compound, symmetry, case, method, remark, result, experiment
zirconium tin oxide ZrSn2O6, "P-31m, #162", -, PBEsol, -, "softest optical mode frequency at q = 0 (negative if unstable) 99.10 cm^-1; mean electronic dielectric constant ε∞ 4.800; average κL at 300 K 15.91 W m⁻¹ K⁻¹; κL perpendicular to c at 300 K 16.42 W m⁻¹ K⁻¹; κL,c(300 K) 14.89 W m⁻¹ K⁻¹; average κL at 300 K (isotopically pure) 16.34 W m⁻¹ K⁻¹", -
La4CuIn3 intermetallic, "Pmm2, #25", uniaxial strain ε = +1% along [010], HSE06, -, theoretical electronic band gap 0.0 eV, -
Cs2CaThSe4, P2/m, -, PBEsol, -, K0 34 GPa, -
barium tin sulfide Ba3SnS4, "Pmm2, #25", pressurized to 2 GPa, r2SCAN, without LO-TO splitting, highest optical phonon frequency at Γ 262 cm^-1, -
Cu2HgCl2Br2, "C2, #5", -, HSE06, -, theoretical electronic band gap 1.7 eV, -
yttrium tantalate (YTaO4), "I-4m2, #119", -, PBEsol, -, formation energy per atom -3.3 eV per atom, "YTaO4 (M' monoclinic, P2/c): formation enthalpy = -2067 kJ/mol, or -3.571 eV/atom (powder, 298 K, oxide melt solution calorimetry with literature oxide enthalpies)"
NbCo2Ga intermetallic, "I4/mmm, #139", -, r2SCAN, -, mean density of states in a window of roughly ±0.4 eV centred on EF 0.258 states/eV per atom; spin polarization ratio near the Fermi energy 74.90 %; highest zone-center phonon frequency of the computed cell 257.0 cm^-1; highest spin moment of any atom 1.169 Bohr magnetons, -
AgBS2, "C2/c, #15", -, PET-OMat-S+D3(BJ) (machine-learned potential), -, mean atomic volume 19 Å³/atom, -
VAl intermetallic, "Cmcm, #63", -, r2SCAN-L, -, formation energy per atom -0.2 eV per atom, -
WAs2, C2/m, -0.5% biaxial strain in the (001) plane, r2SCAN, -, softest optical mode frequency at q = 0 (negative if unstable) 122.2 cm^-1, -
ordered Na3GaAs1.5P0.5, "Cm, #8", cell parameters taken from Na6Al2As3P, PBEsol, doubtful, total (electronic + ionic) dielectric constant 20, -
Sr2SiF8, "C2/m, #12", "uniaxial strain ∥ [001]: +3%, transverse dimensions constant", r2SCAN, without LO-TO splitting, highest optical phonon frequency at Γ 794 cm^-1, -
zirconium titanium lead antimonide Zr2Ti2PbSb, "I4mm, #107", -, MACE-MPA-0 (machine-learned potential), -, formation energy per atom -0.4 eV per atom, -
Ti4AuAg intermetallic, "P4/mmm, #123", -, vdW-DF3-opt1, -, mean density of states in a window of roughly ±0.2 eV centred on EF 0.621 states/eV per atom, -
Al5NP3As, "R3m, #160", cell parameters taken from Ga5NP3As, r2SCAN, -, theoretical electronic band gap 0.4 eV, -
Zr2TiCu intermetallic, "P4/mmm, #123", -, PBEsol, -, C13 102.2 GPa; C33 153.6 GPa; C44 67.83 GPa; Voigt-Reuss-Hill Poisson ratio ν_VRH 0.324; longitudinal sound speed in the polycrystalline material 5.164 km s⁻¹; shear sound speed (polycrystalline) 2.634 km s⁻¹, -
calcium tin lead telluride CaSnPbTe3, "Imm2, #44", -, SCAN+rVV10, -, formation energy per atom -0.8 eV per atom, -
Zn2AgB, R3m, -, PBEsol, without LO-TO splitting, highest optical phonon frequency at Γ 479 cm^-1, -
FeCoNi2 intermetallic, "P4/mmm, #123", -1% (001) biaxial strain, PBEsol, -, mean atomic volume 10 Å³/atom, -
Y3PdMg2 intermetallic, "P4/mmm, #123", -, HSE06, -, formation energy per atom -0.4 eV per atom, -
ordered CaS0.2Se0.8, "Immm, #71", -, HSE06, -, theoretical lowest direct bandgap 3.308 eV; directionally averaged hole effective mass (harmonic mean) 0.424 m0, -
ordered GaAs0.8P0.2, "Imm2, #44", -, GFN1-xTB (tight binding), -, softest optical mode frequency at q = 0 (negative if unstable) 54.75 cm^-1, -
zinc-blende boron phosphide, -, under +3% shear between [110] and [001], HSE06, -, theoretical lowest direct bandgap 3.934 eV; strain energy Es 6.478 meV atom⁻¹; shearing stress (τ) 5.974 GPa, "BP (F-43m): smallest direct gap = 4.25 eV (film, photo- and electroreflectance)"
CaWO4, I41/a, -3% uniaxial strain along [001], HSE06, -, mean atomic volume 13 Å³/atom, unstrained CaWO4 (I41/a): volume = 13.03 Å³/atom (diffraction)
AgCuTlInTe4, "I-4, #82", -, WC, -, theoretical electronic band gap 0.0 eV, -
FrLiZnTeSe, "C222_1, #20", -, r2SCAN, -, mean atomic volume 30 Å³/atom, -
VWIr2 intermetallic, "Cmmm, #65", -, SevenNet-0 (machine-learned potential), -, softest optical mode frequency at q = 0 (negative if unstable) -53.71 cm^-1, -
iron monosilicide (FeSi), "Pm-3m, #221", "(111) plane strained biaxially by +2%, remaining dimensions unchanged", LAK, -, mean density of states in a window of roughly ±0.2 eV centred on EF 0.147 states/eV per atom; strain energy Es 14.23 meV atom⁻¹; mean in-plane stress (negative in compression) 10.57 GPa, -
Ga3PAs2, "Imm2, #44", -, r2SCAN, -, total (electronic + ionic) dielectric constant 13, -
indium aluminum nitride In4Al3N7, "R3m, #160", -, PET-MAD-S 1.6 (machine-learned potential), without LO-TO splitting, highest optical phonon frequency at Γ 793 cm^-1, -
NiCo2Al3 intermetallic, "P4/mmm, #123", -, rVV10, -, mean atomic volume 12 Å³/atom, -
lithium iron tin oxide LiFeSn2O6, "R3, #146", -, MACE-MPA-0 (machine-learned potential), not the ground state, K0 130 GPa, -